Calculated properties

* tetragonal Sc3Ir2Cu(110) (P4/mmm, no. 123), film thickness 8.9 Å: LDA near-Fermi-level density of states (DOS, window half-width ≈ 0.2 eV) 0.667 states/eV per atom
* orthorhombic MgLa2(001) (Cmcm, no. 63), film thickness 11.4 Å: HSE06 (remark: doubtful: the cells may differ in a second way, such as a distortion that only some of them made, so their differences needn't come from the stated change) near-Fermi-level density of states (DOS, window half-width ≈ 0.2 eV) 0.867 states/eV per atom
* tetragonal Pt8Te (I4/mmm, no. 139): r2SCAN+SOC near-Fermi-level density of states (DOS, window half-width ≈ 0.2 eV) 0.928 states/eV per atom
* tetragonal Fe4CoAl(110) (P4/mmm, no. 123), film thickness 7.9 Å: r2SCAN+rVV10 near-Fermi-level density of states (DOS, window half-width ≈ 0.2 eV) 0.583 states/eV per atom, spin polarization P close to the Fermi level -47.37 %, largest local spin magnetic moment μ_spin 2.996 Bohr magnetons
* NpCuPO (P4/nmm): PBEsol near-Fermi-level density of states (DOS, window half-width ≈ 0.2 eV) 1.369 states/eV per atom, spin polarization P close to the Fermi level 95.02 %, largest local spin magnetic moment μ_spin 2.684 Bohr magnetons
* tetragonal CoGe2(101) (I4/mcm, no. 140), film thickness 7.5 Å: HSE06 near-Fermi-level density of states (DOS, window half-width ≈ 0.2 eV) 0.410 states/eV per atom
* tetragonal Sc2AgGa2(100) (P4/mbm, no. 127), film thickness 10.1 Å: LDA near-Fermi-level density of states (DOS, window half-width ≈ 0.2 eV) 0.979 states/eV per atom
* orthorhombic Sr2Pd2Ga (Immm, no. 71): r2SCAN+rVV10 near-Fermi-level density of states (DOS, window half-width ≈ 0.2 eV) 0.460 states/eV per atom
* Pt3Sn (P63/mmc): TASK near-Fermi-level density of states (DOS, window half-width ≈ 0.2 eV) 0.478 states/eV per atom
* hexagonal Ti3Co2Ga3(10-10) (P-62m, no. 189), film thickness 22.8 Å: LDA near-Fermi-level density of states (DOS, window half-width ≈ 0.2 eV) 0.673 states/eV per atom
* Au5Zn2Al2 (C2/m): PBEsol near-Fermi-level density of states (DOS, window half-width ≈ 0.2 eV) 0.252 states/eV per atom
* tetragonal Rh5AgIn4(101) (P4/mmm, no. 123), film thickness 9.4 Å: r²SCAN near-Fermi-level density of states (DOS, window half-width ≈ 0.2 eV) 0.558 states/eV per atom
* tetragonal MnCo3 (I4/mmm, no. 139): r²SCAN near-Fermi-level density of states (DOS, window half-width ≈ 0.2 eV) 0.834 states/eV per atom, spin polarization P close to the Fermi level -39.67 %, largest local spin magnetic moment μ_spin 3.162 Bohr magnetons [experimental value: Co0.75Mn0.25 (alloy, Fm-3m): ordered moment = 0.6 μB (for Co, average moment)]
* hexagonal Zr4InGeN2 (P-6m2, no. 187): r²SCAN near-Fermi-level density of states (DOS, window half-width ≈ 0.2 eV) 0.420 states/eV per atom
* cubic TiVFeCo(110) (F-43m, no. 216), film thickness 8.2 Å: r²SCAN (remark: doubtful) near-Fermi-level density of states (DOS, window half-width ≈ 0.2 eV) 0.609 states/eV per atom, spin polarization P close to the Fermi level 1.72 %, largest local spin magnetic moment μ_spin 2.096 Bohr magnetons
* tetragonal Hf2MnB2 (P4/mbm, no. 127): r²SCAN near-Fermi-level density of states (DOS, window half-width ≈ 0.2 eV) 0.321 states/eV per atom, Voigt–Reuss–Hill shear modulus 167.7 GPa, E_VRH 399.8 GPa, elastic stiffness constant C11 392.3 GPa, elastic stiffness constant C12 132.3 GPa, elastic stiffness constant C13 119.5 GPa